When MnS2 [R-3m] (+1.2% biaxial strain in the (0001) plane) is calculated with N12, the total magnetic moment per atom is 0.99 μB per atom.
When VRhSb [F4̄3m] is calculated with PBEsol, the total magnetic moment per atom is 0.33 μB per atom.
When Ta₁₀CoCu [C2/m] is calculated with PBEsol+SOC, the total magnetic moment per atom is 0.05 μB per atom.
When MgRuAl [Pmmm] is calculated with SCAN, the total magnetic moment per atom is 0.11 μB per atom.
When Ti₂PtAu [P4/mmm] (keeping the Ti₂PtPd lattice) is calculated with HISS, the total magnetic moment per atom is 0.54 μB per atom.
We ran HSE06 on SrFe₂Sb₂ [P3̄m1] (keeping the SrMn₂Sb₂ lattice) (remark: doubtful: it relaxed to a cell whose proportions differ from the given one's by over 8%) and found that its total magnetic moment per atom is 1.55 μB per atom.
We ran r2SCAN on Co₂RuSi₂ [I4/mmm] (+2% (001) biaxial strain) and found that its total magnetic moment per atom is 0.37 μB per atom.
When Mn2CoGe [F-43m] (-3% biaxial strain in the (001) plane) is calculated with HSE06 (remark: doubtful: the run may have ended in a false, metastable or unconverged electronic or spin state), the total magnetic moment per atom is 2.25 μB per atom. As measured, unstrained Mn2CoGe (F-43m) has a saturation moment per atom of 0.7475 μB (polycrystal, 5 K, SQUID).
When Nb2VAu9 [P-3m1] is calculated with PBEsol (remark: doubtful: two programs disagree under PBEsol), the total magnetic moment per atom is 0.61 μB per atom.
When YMnNiGe₂ [F222] is calculated with PBEsol, the total magnetic moment per atom is 0.61 μB per atom.
When Fe7Al2 [P-3m1] (at 9 GPa) is calculated with SCAN+rVV10, the total magnetic moment per atom is 1.84 μB per atom.
When Cu2MoBr6 [R-3] (-2.4% biaxial strain in the (0001) plane) is calculated with LDA, the total magnetic moment per atom is 0.22 μB per atom.
When FeAgO4 [I-4] (on the lattice of RuAgO4) is calculated with r2SCAN (remark: doubtful: it relaxed to a cell whose proportions differ from the given one's by over 8%), the total magnetic moment per atom is 0.17 μB per atom.
When CrAu₄ [C2/m] (+1.5% (001) biaxial strain) is calculated with PBEsol, the total magnetic moment per atom is 0.00 μB per atom.
When SrInFeF6 [P3m1] is calculated with r2SCAN, the total magnetic moment per atom is 0.56 μB per atom.
When TiAl3-type VPd₃ (+1.5% [100]/[001] shear strain) is calculated with r2SCAN, the total magnetic moment per atom is 0.31 μB per atom.
When Ba₂CuNiO₄ [C2/m] is calculated with PBEsol+SOC, the total magnetic moment per atom is 0.12 μB per atom.
When NbVMo₂Se₈ [Pmm2] is calculated with r2SCAN+D3(BJ), the total magnetic moment per atom is 0.11 μB per atom.
When CoNiO₃ [R3̄] is calculated with r2SCAN, the total magnetic moment per atom is 0.20 μB per atom.
We ran r2SCAN on ordered Hf₀.₅Zr₀.₅Mn₂ [F4̄3m] (uniaxially strained by +1% along [110]) and found that its total magnetic moment per atom is 0.76 μB per atom.
We ran rev-vdW-DF2 on MnPb₂ [I4/mcm] (remark: not the ground state) and found that its total magnetic moment per atom is 1.07 μB per atom.
When D03 Fe₃Ge (uniaxially strained by +1.2% along [111]) is calculated with r2SCAN+rVV10, the total magnetic moment per atom is 1.78 μB per atom. Experiment gives unstrained Fe3Ge (Fm-3m) a saturation moment per atom of 1.323 μB (saturation magnetisation).
When AgCoZnGa [F4̄3m] (keeping the IrCoZnGa lattice) is calculated with AM05, the total magnetic moment per atom is 0.09 μB per atom.
When Cr₂Fe [P3̄m1] (under an applied pressure of 2.5 GPa) is calculated with PBEsol+SOC, the total magnetic moment per atom is 0.65 μB per atom.
We ran r2SCAN+rVV10 on TiIrCoAl [F-43m] (at 4 GPa) and found that its total magnetic moment per atom is 0.25 μB per atom.
When K2NiF4-type Sr₂VO₄ (under biaxial strain of +3% in the (001) plane, other dimensions fixed) is calculated with r2SCAN+rVV10, the total magnetic moment per atom is 0.14 μB per atom.
We ran rVV10 on VSe₂ (vanadium diselenide) [R3m] (under an applied pressure of 4 GPa) and found that its total magnetic moment per atom is 0.29 μB per atom.
When Ba₂V₃O₉ [P2₁] (uniaxially strained by +1.5% along [001]) is calculated with PBEsol, the total magnetic moment per atom is 0.07 μB per atom.
When FeCo5Al3Si3 [Imm2] is calculated with AM05+SOC, the total magnetic moment per atom is 0.18 μB per atom.
When MgYNiCu [F-43m] (on the lattice of MgScNiCu) is calculated with PBEsol, the total magnetic moment per atom is 0.00 μB per atom.
We ran r2SCAN on UCdNAs [R3̄m] and found that its total magnetic moment per atom is 0.33 μB per atom.
We ran optB86b-vdW on FePSe [Pmn2₁] and found that its total magnetic moment per atom is 0.25 μB per atom.